DFT results

Formula & Symmetry & Case & Method & Remark & Result & expt. \\
\hline
LuCr2Ga2 & I4/mmm & - & GGA-PBEsol & - & calculated VBM–CBM gap 0.00 eV & - \\
FeN & I4/mmm & - & r²SCAN & - & polycrystalline transverse sound velocity 3.340 km/s; θ$_{D}$ from elastic constants 538.0 K & - \\
Rh$_{6}$IrPt & P4/mmm & - & r²SCAN & - & ΔE$_{f}$ -0.02 eV per atom & - \\
BiY$_{2}$FeO$_{6}$ & R3 & - & r2SCAN+rVV10 & not the ground state & atomic volume 13.8 Å³/atom & - \\
C$_{6}$Ge$_{3}$Si$_{5}$ & R3m & - & PET-OMAD-S (machine-learned potential) & without LO-TO splitting & highest phonon wavenumber at q = 0 (without LO–TO splitting) 1103 cm-1 & - \\
In$_{3}$Ga$_{5}$As$_{8}$ & R3m & R3m site ordering, fraction of unlike pairs = 12% & GGA-PBEsol & - & total energy with respect to the R3m configuration with 38% unlike-atom pairs -0.793 meV/atom & - \\
Cs$_{5}$AuCl$_{4}$ & C2/m & - & r²SCAN & - & atomic volume 43.9 Å³/atom & - \\
Sc$_{2}$CI$_{2}$ & P-3m1 & -1.5% (0001) biaxial strain & r2SCAN+D3(BJ) & doubtful: the gap is so narrow that the bands may be crossed or inverted & calculated VBM–CBM gap 0.12 eV & - \\
Cr3Si-type V$_{3}$Pt & - & - & HSE & - & ΔE$_{f}$ -0.53 eV per atom & - \\
Ta$_{4}$Al$_{2}$CN & P-3m1 & - & PET-OMat-S (machine-learned potential) & - & atomic volume 14.3 Å³/atom & - \\
FeCo4Cu3 & Pmmm & - & GGA-PBEsol & - & ΔE$_{f}$ 0.14 eV per atom & - \\
LaHfNO$_{2}$ & Pmma & 7.5 GPa & r²SCAN & - & first-shell N bond distance (max.) 2.032 Å; ΔV/V -3.648 % & - \\
Bi$_{2}$Si$_{3}$O$_{9}$ & P6$_{3}$/m & under uniaxial strain of +2.4% in the [1-100] direction, other dimensions fixed & r²SCAN & - & average nearest-neighbor distance ⟨d$_{NN}$⟩ 1.697 Å; shortest Si–neighbor distance in the first coordination shell 1.614 Å; first-shell Si bond distance (max.) 1.652 Å & - \\
CdMnTe$_{2}$ & R3m & - & r²SCAN & not the ground state & calculated VBM–CBM gap 1.08 eV & CdMnTe2 (alloy, F-43m): band gap = 2.1 eV (293 K, optical absorption edge) \\
kesterite-type Cu$_{2}$ZnSnS$_{4}$ & - & - & HSE & - & average electron effective mass 0.18 m_0 & - \\
ZrTiFe$_{2}$Ir$_{2}$Ga$_{2}$ & P-4m2 & - & PET-OMat-S (machine-learned potential) & - & bulk modulus K 192 GPa & - \\
MnFe$_{6}$Al$_{5}$ & Cmmm & -2% (001) biaxial strain & GGA-PBEsol & - & first-shell Mn bond distance (max.) 2.415 Å; relative change in the (001) interplanar spacing 2.049 % & - \\
Ca$_{2}$Al$_{2}$Te$_{5}$ & P-3m1 & +1.6% (0001) biaxial strain, out-of-plane dimension fixed & rev-vdW-DF2 & - & calculated minimum direct band gap 0.200 eV & - \\
NaLiWO$_{4}$ & I-4 & at the lattice parameters of NaLiCrO$_{4}$ & LAK & doubtful & hole eff. mass (directional harmonic avg.) 5.689 m_0 & - \\
La$_{2}$S$_{2}$HF & P-6m2 & at the lattice parameters of La$_{2}$Se$_{2}$HF & DD-r2SCANH & - & calculated minimum direct band gap 3.911 eV & - \\
Ga$_{3}$As$_{2}$Se & P-3m1 & - & r²SCAN & - & mean density of states in a window of roughly ±0.2 eV centred on E$_{F}$ 0.319 states/eV per atom & - \\
Cd2SnCuO4 & Imm2 & - & rev-vdW-DF2 & - & atomic volume 15.2 Å³/atom & - \\
MgLa$_{2}$CoO$_{6}$ & R-3 & uniaxial [0001] strain of -0.8% & r²SCAN & - & mean density of states in a window of roughly ±0.2 eV centred on E$_{F}$ 0.512 states/eV per atom; near-E$_{F}$ spin polarization -100 %; maximum atom-resolved spin moment 0.764 Bohr magnetons & - \\
Li$_{3}$In & I4/mmm & - & r²SCAN & - & bulk modulus K 26 GPa & - \\